Computed values

When PtBr₂I₂ (Cmmm, No. 65) is calculated with r²SCAN+D3(BJ), the lattice constant a is 8.310 Å, the lattice constant b is 9.100 Å, the lattice constant c is 3.971 Å, the density is 6.732 g/cm³ and the mean distance to the nearest neighbour is 2.570 Å.
We ran r²SCAN on the titanium tantalum oxide TiTaO₄ (P2/c, No. 13) and found that its lattice constant a is 4.704 Å, its lattice constant b is 5.647 Å, its lattice constant c is 5.050 Å, its density is 7.249 g/cm³, its mean distance to the nearest neighbour is 1.949 Å and its β of the conventional cell is 91.11 °.
When Zr₃S₂Se₂Te₂ (P3̄m1, No. 164) (+1% (0001) biaxial strain) is calculated with r²SCAN+D3(BJ), the lattice constant a is 3.846 Å, the lattice constant c is 18.76 Å, the density is 5.189 g/cm³, the mean distance to the nearest neighbour is 2.687 Å, the shortest distance from S to its first shell of neighbours is 2.560 Å and the longest distance from S to its first shell of neighbours is 2.560 Å.
When Ta₃Cr₅ intermetallic (Cmmm, No. 65) (uniaxial strain ε = +3% along [010]) is calculated with r²SCAN, the lattice constant a is 6.031 Å, the lattice constant b is 8.856 Å, the lattice constant c is 4.178 Å, the density is 11.95 g/cm³, the mean distance to the nearest neighbour is 2.567 Å and the shortest distance from Cr to its first shell of neighbours is 2.540 Å.
When the silver manganese sulfide AgMnS₂ (P6₃/mmc, No. 194) is calculated with GGA-PBEsol, the lattice constant a is 3.243 Å, the lattice constant c is 14.68 Å, the density is 5.639 g/cm³ and the mean distance to the nearest neighbour is 2.301 Å.
We ran r²SCAN on YNi4B (P6/mmm) (at 10 GPa) and found that its lattice constant a is 4.859 Å, its lattice constant c is 6.781 Å, its density is 8.012 g/cm³, its mean distance to the nearest neighbour is 2.204 Å, its shortest distance from B to its first shell of neighbours is 2.001 Å and its longest distance from B to its first shell of neighbours is 2.001 Å.
We ran HSE06+D3 on Ga₃In₅Te₄Se₄ (P3m1, No. 156) (-1.5% (0001) biaxial strain) and found that its lattice constant a is 4.007 Å, its lattice constant c is 34.99 Å, its density is 5.493 g/cm³, its mean distance to the nearest neighbour is 2.642 Å, its shortest distance from Ga to its first shell of neighbours is 2.539 Å and its longest distance from Ga to its first shell of neighbours is 2.648 Å.
We ran GGA-PBEsol on the manganese iron cobalt carbide Mn₂FeCoC₄ (I4̄, No. 82) (uniaxial strain ε = -1.2% along [001]) and found that its lattice constant a is 4.253 Å, its lattice constant c is 8.359 Å, its density is 5.991 g/cm³, its mean distance to the nearest neighbour is 1.824 Å, its shortest distance from Fe to its first shell of neighbours is 1.816 Å and its longest distance from Fe to its first shell of neighbours is 1.816 Å.
When NaCu3Te2 (R-3m) is calculated with r²SCAN (remark: doubtful: this method may have relaxed the cell to another structure than the given one), the lattice constant a is 4.247 Å, the lattice constant c is 23.73 Å, the density is 6.301 g/cm³ and the mean distance to the nearest neighbour is 2.704 Å.
When Hf4Fe4Cu2Rh2AlIn3 (Fmm2) (+1% biaxial strain in the (001) plane) is calculated with GGA-PBEsol, the lattice constant a is 8.841 Å, the lattice constant b is 8.868 Å, the lattice constant c is 12.41 Å, the density is 11.21 g/cm³, the mean distance to the nearest neighbour is 2.640 Å and the shortest distance from Al to its first shell of neighbours is 2.578 Å.
We ran r²SCAN on Pd₃InSn₂ intermetallic (P6̄m2, No. 187) (external pressure of 2 GPa) and found that its lattice constant a is 5.589 Å, its lattice constant c is 4.471 Å, its density is 9.220 g/cm³, its mean distance to the nearest neighbour is 2.762 Å, its shortest distance from Sn to its first shell of neighbours is 2.754 Å and its longest distance from Sn to its first shell of neighbours is 2.795 Å.
We ran HSE06+D3 on PoBiBr (P3m1, No. 156) and found that its lattice constant a is 4.345 Å, its lattice constant c is 6.583 Å, its density is 7.680 g/cm³, its mean distance to the nearest neighbour is 3.098 Å, its shortest distance from Bi to its first shell of neighbours is 3.082 Å and its longest distance from Bi to its first shell of neighbours is 3.130 Å.
We ran GGA-PBEsol on Sc₄WMn₅ intermetallic (P4/mmm, No. 123) (ferromagnetic) and found that its lattice constant a is 3.050 Å, its lattice constant c is 16.14 Å, its density is 7.061 g/cm³ and its mean distance to the nearest neighbour is 2.674 Å.
When HfMn3Ga8 (P3m1) (at 3 GPa) is calculated with r²SCAN, the lattice constant a is 5.154 Å, the lattice constant c is 8.173 Å, the density is 7.958 g/cm³, the mean distance to the nearest neighbour is 2.634 Å, the shortest distance from Mn to its first shell of neighbours is 2.905 Å and the longest distance from Mn to its first shell of neighbours is 3.190 Å.
We ran r²SCAN on AgCuCl6 (R-3) (at 4.5 GPa) and found that its lattice constant a is 5.812 Å, its lattice constant c is 16.24 Å, its density is 4.028 g/cm³, its mean distance to the nearest neighbour is 2.315 Å, its shortest distance from Cl to its first shell of neighbours is 2.297 Å and its longest distance from Cl to its first shell of neighbours is 2.436 Å.
We ran GGA-PBEsol on Ru2Co3Ag3 (Pmm2) and found that its lattice constant a is 4.308 Å, its lattice constant b is 5.393 Å, its lattice constant c is 4.753 Å, its density is 10.56 g/cm³ and its mean distance to the nearest neighbour is 2.540 Å.
We ran r²SCAN on SnPb₄S₂Se₃ (R3̄m, No. 166) and found that its lattice constant a is 4.289 Å, its lattice constant c is 52.54 Å, its density is 7.430 g/cm³, its mean distance to the nearest neighbour is 3.011 Å, its shortest distance from Pb to its first shell of neighbours is 2.997 Å and its longest distance from Pb to its first shell of neighbours is 3.082 Å.
When Zr₄HfSe₅Te₅ (P3m1, No. 156) (uniaxial strain ε = +3% along [11̄00]) is calculated with r²SCAN+rVV10, the lattice constant a is 3.970 Å, the lattice constant c is 32.28 Å, the density is 6.049 g/cm³, the mean distance to the nearest neighbour is 2.775 Å, the shortest distance from Te to its first shell of neighbours is 2.867 Å and the longest distance from Te to its first shell of neighbours is 2.948 Å.
When RuGe2 (C2/m) is calculated with r²SCAN, the lattice constant a is 9.002 Å, the lattice constant b is 3.091 Å, the lattice constant c is 7.682 Å, the density is 8.754 g/cm³, the mean distance to the nearest neighbour is 2.490 Å and the β of the conventional cell is 119.0 °.
We ran r²SCAN+D3(BJ) on C₈H₆N₂O₂Se₄ (P1̄, No. 2) (-0.8% (100) biaxial strain) (remark: doubtful) and found that its lattice constant a is 4.738 Å.
When simple hexagonal tin is calculated with r²SCAN, the lattice constant a is 3.227 Å, the lattice constant c is 3.045 Å, the density is 7.177 g/cm³ and the mean distance to the nearest neighbour is 3.045 Å. In the lab, Sn (β (white, body-centred tetragonal), I41/amd) shows a density of 7.29 g/cm³.
When WRh3 (Pm-3m) is calculated with r²SCAN, the lattice constant a is 3.833 Å, the density is 14.52 g/cm³ and the mean distance to the nearest neighbour is 2.711 Å.
We ran HSE06 on the strontium lead hafnium oxide SrPbHf₂O₆ (Imm2, No. 44) and found that its lattice constant a is 5.786 Å, its lattice constant b is 8.121 Å, its lattice constant c is 5.813 Å, its density is 9.091 g/cm³, its mean distance to the nearest neighbour is 2.164 Å and its shortest distance from O to its first shell of neighbours is 2.066 Å.
We ran r²SCAN on the lanthanum indium sulfide La₄In₅S₁₃ (Pbam, No. 55) and found that its lattice constant a is 11.91 Å, its lattice constant b is 21.76 Å, its lattice constant c is 4.034 Å, its density is 4.912 g/cm³ and its mean distance to the nearest neighbour is 2.651 Å. In the lab, it shows a = 11.843, b = 21.393, c = 4.061 Å (diffraction, on the paper's own axes) and a density of 4.99 g/cm³ (Nd4In5S13 type, X-ray density, X-ray diffraction).